Calculated properties

Mg3CdS4 [P-43m] by HSEsol -> static dielectric constant 7
CsKSe3 [Cmc2_1] by DD-RSH-CAM with spin-orbit coupling -> calculated band gap E_g 2.4 eV
BNGS [P321] by G0W0 from r²SCAN, with spin-orbit coupling where it matters, averaged at 300 K, over all directions -> ⟨m_h*⟩ (G₀W₀) 4.18 m_e
SnGe7Te8 [R3m] by r²SCAN+rVV10 -> crystallographic density D_x 6.13 g/cm3, decomposition energy ΔE_d (compound minus competing phases) 30 meV atom⁻¹, atomization energy per atom 3.31 eV atom⁻¹
La2Au [Pnma] by r²SCAN+D4 -> magnetic moment per atom 0.0 μB/atom
Li3Mn3Ti2O10 [P-1] by r²SCAN+U -> V/N 10 Å³ per atom
CaGeSe2 [R-3m], temperature: 900, bands: hse06, carriers: holes, doping: 19 by strained cells' stresses (r²SCAN+rVV10) -> longitudinal modulus used as AMSET input 110 GPa
hexagonal WC [P-6m2] by r2SCAN meta-GGA -> bulk modulus 404 GPa; vs measured: bulk modulus 384 GPa (multi-anvil XRD equation of state)
Ge(TeO3)2 [P2_1/c], temperature: 300, mass of: Te, mass: 32.0 by Boltzmann equation in r²SCAN, with Te's mass set to 32 -> off-diagonal share of the phonon thermal conductivity at room temperature from r2SCAN Boltzmann transport with one atomic species assigned a different mass 3.12 %, Γ_4ph/Γ_total of heat-carrying phonons at room temperature (r2SCAN, BTE, mass of one element changed) 6.9 %, κ-weighted median phonon MFP at room temperature with mass substitution on one element (Boltzmann transport, r2SCAN meta-GGA) 49.0 nm, κ_ph,a (300 K, r2SCAN BTE, modified mass for one atomic species) 12.17 W/(m·K), b-direction κ_ph at room temperature from the Peierls–Boltzmann equation at the r²SCAN level, with one element assigned a different atomic mass 5.83 W/(m·K), phonon thermal conductivity in the c direction at room temperature from the BTE with r2SCAN force constants and one element assigned a different mass 8.87 W/(m·K)
La3Si2O [C2/c] by r2SCAN meta-GGA -> E_f -1.5 eV atom⁻¹
Sr4SeS3 [C2/m] by strained cells' stresses (r²SCAN+rVV10) -> longitudinal modulus used as AMSET input 98 GPa
Fe9Ti7O24 [P1] by r²SCAN+U -> V/N 11 Å³ per atom
Ca3BiMn4O12 [Pm] by r2SCAN meta-GGA -> bulk modulus 190 GPa
Y2CTe (10-14) [R-3m] by r2SCAN meta-GGA -> WF 3.6 eV
Ca2Cu3Ga6 [R-3c] by r²SCAN, from the optical spectrum -> ω_p,intra 3.41 eV
Tc2Si [I4/mmm] by r2SCAN meta-GGA -> crystallographic density D_x 9.41 g/cm3, decomposition energy ΔE_d (compound minus competing phases) -46 meV atom⁻¹, atomization energy per atom 6.15 eV atom⁻¹, D(E_F) 0.46 per eV per atom